DFT results

With r²SCAN, we obtain for MgNi3S4 (space group R-3m) a max. atomic moment of 1.34 Bohr magnetons and a net magnetization of 0.00 T.
Calculations on Sn2VO5 (space group Cc) with r2SCAN+U+rVV10 (remark: the magnetic order is undecided) yield a max. atomic moment of 2.08 Bohr magnetons, a net magnetization of 0.36 T, a magnitude of the spin polarization at the Fermi level of 91 % and an E(lowest non-FM order) − E(FM) of 3 meV per magnetic atom.
Calculations on GdAlO2 (space group R-3m) with r²SCAN (remark: the magnetic order is undecided) yield a max. atomic moment of 6.84 Bohr magnetons, a net magnetization of 0.00 T, a magnitude of the spin polarization at the Fermi level of 0.00 % and an E(lowest non-FM order) − E(FM) of -3 meV per magnetic atom.
Calculations on Ca3ZnCoO6 (space group Cc) with r2SCAN+U yield a max. atomic moment of 2.20 Bohr magnetons, a net magnetization of 0.00 T and an E(lowest non-FM order) − E(FM) of -8 meV per magnetic atom.
With r2SCAN+U, we obtain for AgNi3Fe2O4(BO3)2 (space group P2/m) (remark: the magnetic order is undecided) a max. atomic moment of 4.01 Bohr magnetons, a net magnetization of 0.33 T and an E(lowest non-FM order) − E(FM) of -42 meV per magnetic atom.
Calculations on TiRuO4 (space group P21/c) with r²SCAN yield a max. atomic moment of 0.98 Bohr magnetons, a net magnetization of 0.00 T and an E(lowest non-FM order) − E(FM) of -162.7 meV per magnetic atom.
Calculations on Mn6Fe (space group C2/m) with r²SCAN yield a max. atomic moment of 3.72 Bohr magnetons, a net magnetization of 0.00 T and a magnitude of the spin polarization at the Fermi level of 0.00 %.
Calculations on VRhGa2 (space group Imma) with r²SCAN yield a max. atomic moment of 1.59 Bohr magnetons, a net magnetization of 0.00 T, a magnitude of the spin polarization at the Fermi level of 0.00 % and an E(lowest non-FM order) − E(FM) of -126 meV per magnetic atom.
Calculations on Y6Fe3Ni (space group Cm) with r²SCAN yield a max. atomic moment of 2.51 Bohr magnetons, a net magnetization of 0.00 T, a magnitude of the spin polarization at the Fermi level of 0.00 % and an E(lowest non-FM order) − E(FM) of -15 meV per magnetic atom.
Calculations on CuHg3AlO5 (space group P21) with r²SCAN yield a max. atomic moment of 0.59 Bohr magnetons, a net magnetization of 0.00 T and an E(lowest non-FM order) − E(FM) of -29 meV per magnetic atom.
With r²SCAN, we obtain for Ti4Mn2Al (space group R-3m) (remark: the magnetic order is undecided) a max. atomic moment of 3.55 Bohr magnetons, a net magnetization of 0.00 T, a magnitude of the spin polarization at the Fermi level of 0.00 % and an E(lowest non-FM order) − E(FM) of -3 meV per magnetic atom.
Calculations on Li2FeF4 (space group Pmmm) with r2SCAN+U yield a max. atomic moment of 3.40 Bohr magnetons, a net magnetization of 0.00 T and an E(lowest non-FM order) − E(FM) of -4 meV per magnetic atom.
Calculations on ordered Hf0.5Ti0.5Mn2 (space group R3m) with r²SCAN yield a max. atomic moment of 2.84 Bohr magnetons, a net magnetization of 0.52 T and a magnitude of the spin polarization at the Fermi level of 38 %.
Calculations on Co9B (space group Cmcm) with r²SCAN (remark: the magnetic order is undecided) yield a max. atomic moment of 2.09 Bohr magnetons, a net magnetization of 1.83 T, a magnitude of the spin polarization at the Fermi level of 68 % and an E(lowest non-FM order) − E(FM) of 1 meV per magnetic atom.
With r2SCAN+U, we obtain for Cu2WO6 (space group P42/mnm) a max. atomic moment of 0.99 Bohr magnetons, a net magnetization of 0.00 T and an E(lowest non-FM order) − E(FM) of -82 meV per magnetic atom.
With r²SCAN, we obtain for MnSiO4 (space group I41md) a max. atomic moment of 2.41 Bohr magnetons, a net magnetization of 0.00 T and an E(lowest non-FM order) − E(FM) of -27 meV per magnetic atom.
With r2SCAN+U+rVV10, we obtain for orthorhombic perovskite CuSeO3 a max. atomic moment of 0.71 Bohr magnetons, a net magnetization of 0.20 T and an E(lowest non-FM order) − E(FM) of 3 meV per magnetic atom. In experiments on it, the saturation moment per atom is 0.16 μB (powder, SQUID magnetometry in 1 T). In experiments on CuSeO3 (monoclinic, P21/c), the ordered moment is 0.73 μB (for Cu, 1.5 K, neutron diffraction).
Calculations on Ni3Mo2N4 (space group P-1) with r²SCAN (remark: the magnetic order is undecided) yield a max. atomic moment of 1.38 Bohr magnetons, a net magnetization of 0.03 T and a magnitude of the spin polarization at the Fermi level of 0.00 %.
With r2SCAN+U, we obtain for YTi15O24 (space group Cm) (remark: the magnetic order is undecided) a max. atomic moment of 0.70 Bohr magnetons and a net magnetization of 0.00 T.
Calculations on Hf2Mo2N (space group P4/mmm) with r²SCAN (remark: the magnetic order is undecided) yield a max. atomic moment of 0.16 Bohr magnetons, a net magnetization of 0.02 T, a magnitude of the spin polarization at the Fermi level of 1 % and an E(lowest non-FM order) − E(FM) of 0.0 meV per magnetic atom.
With r²SCAN, we obtain for Sr2IrO5 (space group Pna21) a max. atomic moment of 1.04 Bohr magnetons, a net magnetization of 0.00 T and an E(lowest non-FM order) − E(FM) of -34 meV per magnetic atom.
Calculations on Y2CoSnO6 (space group P21/c) with HSE06+D3 yield a max. atomic moment of 2.55 Bohr magnetons, a net magnetization of 0.00 T and an E(lowest non-FM order) − E(FM) of -67 meV per magnetic atom.
Calculations on NaLi6Ni2N3 (space group P-3m1) with r²SCAN yield a max. atomic moment of 0.68 Bohr magnetons, a net magnetization of 0.00 T and an E(lowest non-FM order) − E(FM) of -29.7 meV per magnetic atom.
With r2SCAN+rVV10, we obtain for Cr2SiBi (space group P-1) a max. atomic moment of 3.13 Bohr magnetons, a net magnetization of 0.00 T and a magnitude of the spin polarization at the Fermi level of 0.00 %.